* K3H2GeNO3 (P-1), neutral H vacancy (site 2 of 2), 40-atom cell: PBEsol0 calculated largest energy gap near the Fermi level 3.441 eV, calculated E<sub>gap</sub> (HOMO-LUMO) 3.441 eV, M<sub>tot</sub> per cell 1 μB, highest spin magnetic moment among all atomic sites 0.293 μB
* NiTa<sub>2</sub>O<sub>6</sub> (P4<sub>2</sub>/mnm), Sn substituting for Ni (SnNi), 1 in 4: HISS calculated largest energy gap near the Fermi level 3.634 eV, M<sub>tot</sub> per cell 4 μB, highest spin magnetic moment among all atomic sites 1.779 μB
* β-TaNO (P21/c), Lu substituting for Ta, 25% Lu: RS-DDH (remark: doubtful: the moment doesn't fit the electron count, so bands are partly filled on this k-mesh) calculated largest energy gap near the Fermi level 0.800 eV, calculated E<sub>gap</sub> (HOMO-LUMO) 0.000 eV, M<sub>tot</sub> per cell 0.667 μB, highest spin magnetic moment among all atomic sites 0.286 μB [measured: undoped TaNO (P21/c): band gap = 2.5 eV (approximate value)]
* YSc<sub>5</sub>N<sub>6</sub> (P4/mmm): r2SCAN+rVV10 calculated largest energy gap near the Fermi level 0.271 eV, calculated E<sub>gap</sub> (HOMO-LUMO) 0.271 eV
* CaY<sub>2</sub>SnO<sub>6</sub> (R3): HSE06 calculated largest energy gap near the Fermi level 5.325 eV, calculated E<sub>gap</sub> (HOMO-LUMO) 5.325 eV
* monoclinic InTaO<sub>4</sub>, Au substituting for In (AuIn), 1 in 4: r²SCAN calculated largest energy gap near the Fermi level 2.136 eV, calculated E<sub>gap</sub> (HOMO-LUMO) 0.185 eV
* MgMnBi<sub>2</sub>S<sub>4</sub>Cl<sub>2</sub> (C2/m), neutral Bi vacancy defect (VBi), 30-atom cell: r²SCAN (remark: not the ground state) calculated largest energy gap near the Fermi level 0.577 eV, calculated E<sub>gap</sub> (HOMO-LUMO) 0.000 eV
* W<sub>4</sub>MoS<sub>6</sub>Te<sub>4</sub>, P substituting for S (PS) (site 2 of 6) in a sheet, 1 in 18: GGA-PBEsol calculated largest energy gap near the Fermi level 1.256 eV, calculated E<sub>gap</sub> (HOMO-LUMO) 0.068 eV
* GaP (P4<sub>2</sub>/mnm), As substituting for P (AsP), 1 in 16: r²SCAN calculated largest energy gap near the Fermi level 1.369 eV, calculated E<sub>gap</sub> (HOMO-LUMO) 1.369 eV [measured: GaP (F-43m): band gap = 2.24 eV (p-type)]
* SrAg2S2 (P-3m1), Na substituting for Sr, 1 in 9: HSE06 calculated largest energy gap near the Fermi level 1.791 eV, calculated E<sub>gap</sub> (HOMO-LUMO) 0.000 eV
* In<sub>3</sub>Ga<sub>4</sub>P<sub>6</sub>As (Imm2), Si substituting for P (SiP) (site 3 of 6), 1 in 12: HSE06 calculated largest energy gap near the Fermi level 1.365 eV, calculated E<sub>gap</sub> (HOMO-LUMO) 0.000 eV
* Al2B4PAs5 (Cm): MN12-SX calculated largest energy gap near the Fermi level 1.244 eV, calculated E<sub>gap</sub> (HOMO-LUMO) 1.244 eV
* wolframite-type ScTaO<sub>4</sub>, As substituting for O (AsO) (next to 2 Sc and 1 Ta), 1 in 16: r2SCAN+D3(BJ) (remark: doubtful) calculated largest energy gap near the Fermi level 1.174 eV
* ordered Cd<sub>0.6</sub>Zn<sub>0.4</sub>Te (I-4m2), neutral Zn-on-Te antisite defect (ZnTe) (site 3 of 3), 30-atom cell: HSE06 calculated largest energy gap near the Fermi level 0.790 eV, calculated E<sub>gap</sub> (HOMO-LUMO) 0.790 eV [measured: Cd0.6Zn0.4Te (alloy, F-43m): band gap = 1.84 eV (film, 4.5 K, exciton photoluminescence plus binding energy)]
* In<sub>7</sub>P<sub>4</sub>As<sub>3</sub> (P1), Sb substituting for P (SbP) (site 4 of 4), 1 in 8: TASK calculated largest energy gap near the Fermi level 0.995 eV, calculated E<sub>gap</sub> (HOMO-LUMO) 0.995 eV
* rhombohedral RbLi2YCl6 (No. 148), Y_i⁰, 40-atom cell: DD-r2SCANH calculated largest energy gap near the Fermi level 5.419 eV, calculated E<sub>gap</sub> (HOMO-LUMO) 2.864 eV, M<sub>tot</sub> per cell 1 μB, highest spin magnetic moment among all atomic sites 0.402 μB
* CaIn<sub>2</sub>PbBr<sub>6</sub> (R3), neutral Br-on-In antisite defect (BrIn) (site 2 of 2), 30-atom cell: HSE06 (remark: doubtful) calculated largest energy gap near the Fermi level 1.828 eV
* hexagonal Ga<sub>2</sub>S<sub>3</sub> (P6<sub>1</sub>), B substituting for Ga (BGa) (site 2 of 2), 1 in 12: B3LYP calculated largest energy gap near the Fermi level 3.027 eV, calculated E<sub>gap</sub> (HOMO-LUMO) 3.027 eV [measured: undoped Ga2S3 (α): band gap = 3.42 eV (77 K, transmission and reflectivity)]
* GeO (Pca21): r²SCAN calculated largest energy gap near the Fermi level 2.198 eV, calculated E<sub>gap</sub> (HOMO-LUMO) 2.198 eV
* Ga6AlN7 (Cm), neutral Ga vacancy (site 3 of 6), 28-atom cell: LDA calculated largest energy gap near the Fermi level 1.104 eV, calculated E<sub>gap</sub> (HOMO-LUMO) 0.124 eV
* In<sub>2</sub>GaAl<sub>3</sub>Sb<sub>6</sub> (P1), neutral Al vacancy defect (VAl) (site 3 of 3), 36-atom cell: HSE06 calculated largest energy gap near the Fermi level 0.858 eV, calculated E<sub>gap</sub> (HOMO-LUMO) 0.000 eV
* alpha-PbO<sub>2</sub> (Pbcn), Sc substituting for Pb (ScPb), 1 in 8: r2SCAN0 calculated largest energy gap near the Fermi level 1.885 eV, calculated E<sub>gap</sub> (HOMO-LUMO) 1.885 eV, M<sub>tot</sub> per cell 1 μB, highest spin magnetic moment among all atomic sites 0.467 μB [measured: undoped PbO2 (β, P42/mnm): optical gap = 1.7 eV]
* HfVO<sub>4</sub> (P2/c), neutral O vacancy defect (Va<sub>O</sub>) (4-fold site), 24-atom cell: SCAN0 (remark: doubtful) calculated largest energy gap near the Fermi level 1.833 eV
* α-Zn<sub>3</sub>V<sub>2</sub>O<sub>8</sub>: HSE12 calculated largest energy gap near the Fermi level 5.074 eV, calculated E<sub>gap</sub> (HOMO-LUMO) 5.074 eV [measured: band gap = 2.96 eV (powder, UV-vis absorption edge with integrating sphere)]